Computed values

With DFT-PBEsol, we obtain for Ag substituting for Mg in KMgAs [P63mc] (1 in 8) an a-axis length of 4.451 Å, a cell length c of 11.23 Å, an average distance from the dopant site to its 3 nearest neighbors of 2.568 Å and a relative change in volume per atom of -0.781 %.
Calculations on WTa₂ [P4/mmm] with DFT-PBE yield an a-axis length of 3.258 Å, a cell length c of 9.873 Å, a mass density of 17.29 g cm⁻³, a mean nearest-neighbor separation of 2.811 Å and a shortest nearest-neighbor distance of 2.790 Å.
Experimentally, SnO (P4/nmm) has a = 3.804, c = 4.826 Å (tetragonal PbO (B10) type) and a density of 6.4 g/cm³ (tetragonal, PbO (red) type, X-ray). Calculations on alpha-tin monoxide [P4/nmm] with rev-vdW-DF2 yield an a-axis length of 3.846 Å, a cell length c of 4.845 Å, a mass density of 6.244 g cm⁻³, a mean nearest-neighbor separation of 2.246 Å and an avg. interlayer spacing of 4.845 Å.
Calculations on ordered ZnS₀.₇₅Se₀.₂₅ [P3m1] with DFT-PBE yield an a-axis length of 3.896 Å and a cell length c of 25.49 Å.
In experiments on GaInO3 (P63/mmc), a = 3.31, c = 12.039 Å (database record of J. Inorg. Nucl. Chem. 30). With DFT-PBEsol, we obtain for GaInO₃ II an a-axis length of 3.329 Å and a cell length c of 12.06 Å.
As measured, InOF (Fddd) has a = 7.039, b = 8.356, c = 10.186 Å (diffraction, on the paper's own axes). With DFT-PBE, we obtain for indium oxyfluoride [Fddd] an a-axis length of 7.169 Å, a b lattice parameter of 8.514 Å and a cell length c of 10.37 Å.
Calculations on Ga₂NP [P3m1] with DFT-r2SCAN yield an a-axis length of 3.527 Å and a cell length c of 11.59 Å.
Calculations on Ta2VC3 [P-3m1] with DFT-PBE yield an a-axis length of 3.114 Å, a cell length c of 7.528 Å, a mass density of 11.79 g cm⁻³, a mean nearest-neighbor separation of 2.178 Å and a shortest nearest-neighbor distance of 2.143 Å.
With DFT-PBEsol, we obtain for ordered InP₀.₇₅Sb₀.₂₅ [Amm2] an a-axis length of 4.265 Å, a b lattice parameter of 8.556 Å and a cell length c of 12.09 Å.
In experiments on MoS2 (P63/mmc), a = 3.16, c = 12.295 Å (hexagonal MoS2 type). With r2SCAN+rVV10, we obtain for 2H-MoS2 [P63/mmc] an a-axis length of 3.173 Å and a cell length c of 12.44 Å.
Experimentally, VO (Fm-3m) has a = 4.08 Å and a density of 5.758 g/cm³ (rock-salt, 287 K). Calculations on rock-salt VO [Fm-3m] with DFT (LDA) yield an a-axis length of 4.091 Å, a mass density of 6.493 g cm⁻³, a mean nearest-neighbor separation of 2.046 Å and an average distance between O and its 6 nearest neighbours of 2.046 Å.
Experimentally, MgO (Fm-3m) has a = 4.213 Å (face-centred cubic) and a density of 3.58 g/cm³ (periclase, 298 K). Calculations on magnesium oxide with DFT-PBEsol yield an a-axis length of 4.214 Å, a mass density of 3.577 g cm⁻³, a mean nearest-neighbor separation of 2.107 Å and a shortest nearest-neighbor distance of 2.107 Å.
Calculations on Ga_Pb in lead fluoride [Immm] (+1.6% biaxial strain in the (110) plane, 1/8 doping) with DFT-PBEsol yield an a-axis length of 4.077 Å, a b lattice parameter of 4.234 Å, a cell length c of 5.987 Å, an average distance from the dopant site to its 8 nearest neighbors of 2.576 Å and a relative change in volume per atom of -0.263 %.
Calculations on ordered Ta₀.₅Nb₀.₅C [P6̄m2] with DFT (LDA) yield an a-axis length of 3.664 Å and a cell length c of 4.377 Å.
With DFT-PBE, we obtain for Sn_Ga (site 1 of 3) in AlGa₂P₃ [C222] (1 out of 8) an a-axis length of 5.570 Å, a b lattice parameter of 16.54 Å, a cell length c of 5.572 Å, an average distance from the dopant site to its 4 nearest neighbors of 2.569 Å and a relative change in volume per atom of 2.538 %.
Calculations on Ga_Zn in ZnCdSeTe [R3m] (1 out of 7) with DFT-PBEsol yield an a-axis length of 4.313 Å, a cell length c of 21.07 Å, an average distance from the dopant site to its 4 nearest neighbors of 2.673 Å and a relative change in volume per atom of 1.559 %.